Computed values

Ni6SnTe2 (I4mm) was studied in HSE12s, where its calculated Eg equals 0.00 eV.
Within DFT-HSE06, the Co₂GaAl (110) surface (Fm3̄m, no. 225) (6.0 Å slab) is found to have a calculated Eg of 0.00 eV.
the YInSe₃ (100) surface (P2₁/m, no. 11) (20.9 Å slab) was studied in HSE12, where its calculated Eg equals 2.77 eV.
Within HSEsol, the (110) surface of Rb2VF2Cl4 (C2/m) (11.2 Å film) is found to have a calculated Eg of 3.08 eV.
PtAu₄Ag₄ (I4/mmm, no. 139) was studied in DFT-HSE06, where its calculated Eg equals 0.00 eV.
The (001) surface of Sc5Sb4Te (I4/m) (5.8 Å film) was studied in DFT-HSE06, where its calculated Eg equals 0.00 eV.
When bulk Ag (Fm-3m) is measured, the band gap is 0 eV (a metal, no gap). The (10-11) surface of hcp Ag (P63/mmc) (10.9 Å film) was studied in PBEsol+D3(BJ), where its calculated Eg equals 0.00 eV.
Cs₂InCrI₃Cl₃ (Fmm2, no. 42) was studied in DFT-HSE06, where its calculated Eg equals 1.43 eV.
Within HSE12s, Hf₂TiMoSi₂ (P2₁/m, no. 11) is found to have a calculated Eg of 0.00 eV.
the indium bismuthide (010) surface (Pmmn, no. 59) (11.3 Å slab) was studied in HISS+SOC, where its calculated Eg equals 0.00 eV.
Within DFT-r2SCAN, BaSr2Mg2In2 (R-3m) is found to have a calculated Eg of 0.00 eV.
Ca₁₀N₄SeS₃ (P1, no. 1) was studied in vdW-DF2, where its calculated Eg equals 1.51 eV.
the Fe₄Co₄Ni₅ (100) surface (I4/m, no. 87) (13.4 Å slab) was studied in DFT-r2SCAN, where its calculated Eg equals 0.00 eV.
the Ta₆VFe (100) surface (I4/mmm, no. 139) (8.9 Å slab) was studied in GAM, where its calculated Eg equals 0.00 eV.
the NbW₂Mo₄ (110) surface (Fmmm, no. 69) (5.1 Å slab) was studied in DFT-PBEsol, where its calculated Eg equals 0.00 eV.
Within HISS+SOC, the K2NiF4-type distrontium ruthenate (100) surface (9.6 Å slab) (remark: doubtful) is found to have a calculated Eg of 0.38 eV.
Within HSEsol, the LaHfRh₂ (110) surface (P4/mmm, no. 123) (9.2 Å slab) is found to have a calculated Eg of 0.00 eV.
The (110) surface of TaNbCo (Fmmm) (4.3 Å film) was studied in SOGGA, where its calculated Eg equals 0.00 eV.
As measured, bulk Bi2Se3 (tetradymite, R-3m) has a band gap of 0.27 eV (298 K). The (0001) surface of Bi2Se3 (R-3c) (13.0 Å film) was studied in DFT-PBEsol, where its calculated Eg equals 0.83 eV.
Within DFT-HSE06, the (100) surface of TaNb2W2Mo (Cmmm) (9.6 Å film) is found to have a calculated Eg of 0.00 eV.
Within DFT-HSE06, the W₅As₄ (110) surface (I4/m, no. 87) (20.3 Å slab) is found to have a calculated Eg of 0.00 eV.
WMoSeTe₃ (Pmn2₁, no. 31) was studied in SCAN, where its calculated Eg equals 0.94 eV.
Within TASK, the HfAsP (100) surface (P4/nmm, no. 129) (7.2 Å slab) is found to have a calculated Eg of 0.00 eV.
Within DFT (LDA), the Ni₃AgSn₂Sb (010) surface (Cm, no. 8) (4.1 Å slab) is found to have a calculated Eg of 0.00 eV.